DFT results

crystal; symmetry; system; theory; remark; result; expt.
ordered Cd0.4Zn0.6O; Immm, No. 71; at 4 GPa; DFT (PBE); -; "lattice constant a 3.104 Å; lattice constant b 4.193 Å; lattice constant c 18.18 Å; density 7.030 g/cm³; mean distance to the nearest neighbour 2.074 Å; mean distance from the Cd site to its 8 nearest neighbours 2.543 Å"; -
Hg3ZnCdSeTe4; Cm; +1.6% biaxial strain in the (010) plane; DFT (PBE); -; "lattice constant a 24.13 Å; lattice constant b 4.516 Å; lattice constant c 6.583 Å; density 6.585 g/cm³; mean distance to the nearest neighbour 2.755 Å; shortest distance from Se to its first shell of neighbours 2.724 Å"; -
Mo2ReS8W; P3m1, No. 156; -; PBE+D3(BJ); -; "lattice constant a 3.148 Å; lattice constant c 24.01 Å; density 6.593 g/cm³; mean distance to the nearest neighbour 2.400 Å; shortest distance from Mo to its first shell of neighbours 2.399 Å; longest distance from Mo to its first shell of neighbours 2.401 Å"; -
NiPt3Si8Ti4; Pm, No. 6; -2% uniaxial strain along [001]; DFT (PBE); -; "lattice constant a 5.831 Å; lattice constant b 3.655 Å; lattice constant c 11.48 Å; density 7.211 g/cm³; mean distance to the nearest neighbour 2.438 Å; shortest distance from Pt to its first shell of neighbours 2.416 Å"; -
LiPd; P-6m2; -; DFT (PBEsol); -; "lattice constant a 2.739 Å; lattice constant c 4.151 Å; density 6.978 g/cm³; mean distance to the nearest neighbour 2.609 Å; shortest distance from Pd to another atom 2.609 Å"; a = 2.767, c = 4.149 Å (diffraction)
delta′-LiAl3; Pm-3m; -0.75% uniaxial strain along [111]; DFT (PBEsol); -; "lattice constant a 4.004 Å; density 2.273 g/cm³; mean distance to the nearest neighbour 2.823 Å; shortest distance from Li to its first shell of neighbours 2.823 Å; longest distance from Li to its first shell of neighbours 2.840 Å; mean transverse strain 0.185 %"; unstrained LiAl3 (δ' (L12), Pm-3m): a = 4.01 Å
Hf3Mo2CrN6; P3m1; +1% uniaxial strain along [11-20]; DFT (PBEsol); not the ground state; "lattice constant a 2.961 Å; lattice constant c 16.67 Å; density 11.26 g/cm³; mean distance to the nearest neighbour 2.181 Å; shortest distance from Hf to its first shell of neighbours 2.212 Å; longest distance from Hf to its first shell of neighbours 2.272 Å"; -
La4O4S3Te; Cm, No. 8; +1% biaxial strain in the (100) plane; DFT (PBE); -; "lattice constant a 5.994 Å; lattice constant b 13.72 Å; lattice constant c 6.122 Å; density 5.562 g/cm³; mean distance to the nearest neighbour 2.361 Å; shortest distance from S to its first shell of neighbours 2.146 Å"; -
MoNbSi6Ti; P2, No. 3; +2.4% biaxial strain in the (001) plane; DFT (PBEsol); -; "lattice constant a 4.804 Å; lattice constant b 6.649 Å; lattice constant c 4.694 Å; density 5.216 g/cm³; mean distance to the nearest neighbour 2.578 Å; shortest distance from Nb to its first shell of neighbours 2.633 Å"; -
GeO7SiY2; Cm, No. 8; -; DFT (PBEsol); -; "lattice constant a 6.912 Å; lattice constant b 9.042 Å; lattice constant c 4.846 Å; density 4.377 g/cm³; mean distance to the nearest neighbour 1.783 Å; β of the conventional cell 101.9 °"; -
KTiSe2; R3m; -; DFT (PBEsol); -; "lattice constant a 3.734 Å; lattice constant c 22.85 Å; density 4.421 g/cm³; mean distance to the nearest neighbour 2.744 Å; shortest distance from Se to its first shell of neighbours 2.604 Å; longest distance from Se to its first shell of neighbours 2.612 Å"; -
C2Ge5Pb; P3m1, No. 156; at 16 GPa; DFT (PBEsol); -; "lattice constant a 3.096 Å; lattice constant c 14.75 Å; density 8.061 g/cm³; mean distance to the nearest neighbour 2.168 Å; shortest distance from Pb to its first shell of neighbours 2.760 Å; longest distance from Pb to its first shell of neighbours 3.096 Å"; -
WMoS4; P-6m2; +3% biaxial strain in the (0001) plane; PBE+D3(BJ); -; "lattice constant a 3.245 Å; lattice constant c 11.98 Å; density 6.201 g/cm³; mean distance to the nearest neighbour 2.425 Å; shortest distance from Mo to its first shell of neighbours 2.422 Å; longest distance from Mo to its first shell of neighbours 2.422 Å"; -
Hf2CN; Pmmn; -0.8% biaxial strain in the (100) plane; DFT (PBE); -; "lattice constant a 3.274 Å; lattice constant b 4.558 Å; lattice constant c 6.476 Å; density 13.16 g/cm³; mean distance to the nearest neighbour 2.271 Å; shortest distance from N to its first shell of neighbours 2.280 Å"; -
PbSe2Zn; R-3m, No. 166; -1.2% biaxial strain in the (0001) plane; DFT (PBEsol); -; "lattice constant a 3.938 Å; lattice constant c 20.25 Å; density 7.884 g/cm³; mean distance to the nearest neighbour 2.753 Å; shortest distance from Se to its first shell of neighbours 2.664 Å; longest distance from Se to its first shell of neighbours 3.019 Å"; -
GeNiPtSi; Pmn21, No. 31; -; DFT (PBEsol); -; "lattice constant a 3.528 Å; lattice constant b 5.449 Å; lattice constant c 5.876 Å; density 10.42 g/cm³; mean distance to the nearest neighbour 2.367 Å; shortest distance from Ni to its first shell of neighbours 2.405 Å"; -
CoCuSi4; R-3m, No. 166; at 2 GPa; DFT (PBEsol); -; "lattice constant a 3.838 Å; lattice constant c 18.73 Å; density 4.896 g/cm³; mean distance to the nearest neighbour 2.303 Å; shortest distance from Co to its first shell of neighbours 2.266 Å; longest distance from Co to its first shell of neighbours 2.321 Å"; -
Co2InO6V; Cmcm, No. 63; -; PBE+U; -; "lattice constant a 8.115 Å; lattice constant b 12.41 Å; lattice constant c 5.600 Å"; -
MnPtTb; Pmc21, No. 26; -; DFT (PBE); -; "lattice constant a 4.264 Å; lattice constant b 8.080 Å; lattice constant c 6.988 Å"; -
AlB2N3; Cmc21, No. 36; -1.6% biaxial strain in the (010) plane; DFT (r2SCAN); -; "lattice constant a 2.680 Å; lattice constant b 14.72 Å; lattice constant c 4.293 Å; density 3.554 g/cm³; mean distance to the nearest neighbour 1.608 Å; shortest distance from B to its first shell of neighbours 1.563 Å"; -
InSc2N3; Immm; at 6 GPa; DFT (PBE); -; "lattice constant a 3.221 Å; lattice constant b 4.542 Å; lattice constant c 9.587 Å; density 5.843 g/cm³; mean distance to the nearest neighbour 2.227 Å; mean distance from the In site to its 6 nearest neighbours 2.312 Å"; -
ordered W0.125Mo0.875; P2/m, No. 10; +1.6% biaxial strain in the (100) plane; DFT (PBE); -; "lattice constant a 2.705 Å; lattice constant b 9.096 Å; lattice constant c 5.331 Å; density 11.00 g/cm³; mean distance to the nearest neighbour 2.705 Å; shortest distance from Mo to its first shell of neighbours 2.705 Å"; -
Ge2Ni4Sn2Y3; Immm, No. 71; -; DFT (PBE); -; "lattice constant a 4.175 Å; lattice constant b 6.957 Å; lattice constant c 13.95 Å"; -
NbO2; C2/m, No. 12; -1.2% biaxial strain in the (100) plane; DFT (r2SCAN); -; "lattice constant a 13.29 Å; lattice constant b 3.820 Å; lattice constant c 6.755 Å; density 5.171 g/cm³; mean distance to the nearest neighbour 1.920 Å; shortest distance from Nb to its first shell of neighbours 1.777 Å"; unstrained NbO2 (tetragonal, I41/a): density = 5.9 g/cm³ (theoretical density)
Hf3ZrS6Se2; Cm; -1.2% biaxial strain in the (100) plane; PBE+D3(BJ); -; "lattice constant a 24.30 Å; lattice constant b 3.595 Å; lattice constant c 6.210 Å; density 6.183 g/cm³; mean distance to the nearest neighbour 2.550 Å; shortest distance from Hf to its first shell of neighbours 2.525 Å"; -
CSi5; I-4m2, No. 119; -1% uniaxial strain along [001]; DFT (r2SCAN); -; "lattice constant a 3.591 Å; lattice constant c 15.27 Å; density 2.571 g/cm³; mean distance to the nearest neighbour 2.165 Å; shortest distance from C to its first shell of neighbours 2.048 Å; longest distance from C to its first shell of neighbours 2.048 Å"; -
FeOCl; P2/c; -1.5% uniaxial strain along [100]; rVV10; -; "lattice constant a 3.359 Å; lattice constant b 7.839 Å; lattice constant c 4.939 Å; density 3.679 g/cm³; mean distance to the nearest neighbour 2.068 Å; shortest distance from Cl to its first shell of neighbours 2.365 Å"; unstrained FeOCl (Pmmn): density = 3.606 g/cm³ (single crystal, X-ray density)
Ir3O8W; R-3, No. 148; -; DFT (PBEsol); -; "lattice constant a 6.933 Å; lattice constant c 8.490 Å; density 12.52 g/cm³; mean distance to the nearest neighbour 1.984 Å"; -
Ba4BiSb; I4mm, No. 107; -2% biaxial strain in the (001) plane; DFT (r2SCAN); -; "lattice constant a 5.173 Å; lattice constant c 19.32 Å; density 5.652 g/cm³; mean distance to the nearest neighbour 3.605 Å; shortest distance from Sb to its first shell of neighbours 3.581 Å; longest distance from Sb to its first shell of neighbours 3.762 Å"; -
AlN4ScY2; P2/m, No. 10; -; DFT (PBEsol); -; "lattice constant a 5.619 Å; lattice constant b 3.241 Å; lattice constant c 5.659 Å; density 5.253 g/cm³; mean distance to the nearest neighbour 2.247 Å; β of the conventional cell 110.3 °"; -
Sb2Se2Te; R-3m, No. 166; +2% biaxial strain in the (0001) plane; PBE+D3(BJ); -; "lattice constant a 4.191 Å; lattice constant c 27.95 Å; density 6.199 g/cm³; mean distance to the nearest neighbour 2.899 Å; shortest distance from Sb to its first shell of neighbours 2.836 Å; longest distance from Sb to its first shell of neighbours 3.149 Å"; unstrained Sb2Se2Te (hexagonal, R-3m): a = 4.12, c = 29.5 Å (single crystal, approximate, end of single-phase solid solution range)
Ag2CuPb; P-6m2, No. 187; at 4 GPa; DFT (r2SCAN); -; "lattice constant a 3.120 Å; lattice constant c 17.53 Å; density 10.93 g/cm³; mean distance to the nearest neighbour 2.754 Å; mean distance from the Pb site to its 12 nearest neighbours 3.041 Å"; -